{"compound": "Mg2SnGeO6", "space_group": "R3", "method": "GW (G0W0 from PBEsol)", "computed lowest direct bandgap [eV]": 4.145}
{"compound": "monoclinic ZrO2", "space_group": "P21/c", "system": "-1% uniaxial strain along [001]", "method": "DFT-PBEsol", "a-axis lattice constant [angstrom]": 5.128, "cell length b [angstrom]": 5.234, "c [angstrom]": 5.244, "density ρ [g/cc]": 5.894, "nearest-neighbor distance averaged over all atoms [angstrom]": 2.086, "minimum distance from Zr to its nearest neighbors [angstrom]": 2.056, "experiment": "ZrO2 (P21/c): a = 5.151, b = 5.212, c = 5.317 Å (high-resolution neutron powder diffraction, on the paper's own axes); unstrained ZrO2 (monoclinic, P21/c): density 5.7 g/cm³"}
{"compound": "Hf2PtS5Se", "system": "2D slab, uniaxially strained in-plane by +2%, normal to a shortest lattice vector, remaining dimensions unchanged", "method": "DFT-PBE", "remark": "doubtful", "VBM depth below vacuum [eV]": 5.94}
{"compound": "Ba2ZrMnO6", "space_group": "P4/mmm", "method": "DFT-PBE", "remark": "not the ground state", "a-axis lattice constant [angstrom]": 5.712, "c [angstrom]": 4.157, "density ρ [g/cc]": 6.327, "nearest-neighbor distance averaged over all atoms [angstrom]": 2.159}
{"compound": "AgAlTe2", "space_group": "I-42d", "system": "+3% uniaxial strain along [100]", "method": "DFT (LDA)", "remark": "without LO-TO splitting", "top zone-centre optical mode [cm⁻¹]": 313}
{"compound": "SrHfBi2Sb4", "space_group": "P4/mmm", "system": "pressurized to 2 GPa", "method": "DFT-PBEsol", "cell volume per atom [A^3/atom]": 26.4}
{"compound": "TaMo3S5Te3", "space_group": "Pm", "system": "+2.4% uniaxial strain along [100]", "method": "r2SCAN+D3(BJ)", "computed VBM–CBM gap [eV]": 0.00}
{"compound": "SrMgS2", "space_group": "R-3m", "method": "PW91", "computed lowest direct bandgap [eV]": 3.036}
{"compound": "InGaSSe", "system": "2D slab, biaxial in-plane strain ε = -0.5%", "method": "PET-OMat-S (machine-learned potential)", "strain energy per atom [meV per atom]": 0.383, "mean normal membrane stress (tension positive) [N/m]": -0.385}
{"compound": "GeS (germanium(II) sulfide)", "space_group": "F-43m", "method": "rVV10", "cell volume per atom [A^3/atom]": 28.5, "experiment": "GeS (Pnma): volume 20.48 Å³/atom (diffraction)"}
{"compound": "In4AlP4As", "space_group": "Imm2", "method": "SCAN", "hole eff. mass (directional harmonic avg.) [m_0]": 0.189}
{"compound": "B27 iron monoboride", "system": "opposite spins on successive (010) layers", "method": "DFT-PBE", "density of states within about 0.2 eV of the Fermi energy [states/eV per atom]": 0.837, "largest atomic spin magnetic moment [μB]": 1.107, "relative energy vs. the run started from ferromagnetic order [meV per Fe atom]": 56.00, "experiment": "FeB (Pnma): ordered moment 1.1 μB (for Fe, 4 K, magnetisation)"}
{"compound": "Au2BiScO4", "space_group": "P-3m1", "method": "MACE-MPA-0 (machine-learned potential)", "bulk modulus B_0 [GPa]": 99}
{"compound": "B1 caesium hydride", "method": "HSE06@PBE", "computed lowest direct bandgap [eV]": 3.238, "experiment": "band gap 4.4 eV (at zero pressure)"}
{"compound": "GeSb2STe3", "system": "2D slab, uniaxial strain of -3% in the sheet plane, transverse to the shortest primitive vector", "method": "DFT-r2SCAN", "remark": "doubtful", "minimum distance from S to its nearest neighbors [angstrom]": 2.571, "largest S–ligand distance in the first coordination shell [angstrom]": 2.757}
{"compound": "BaTi2HfO6", "space_group": "R32", "method": "SevenNet-l3i5 (machine-learned potential)", "cell volume per atom [A^3/atom]": 12.5}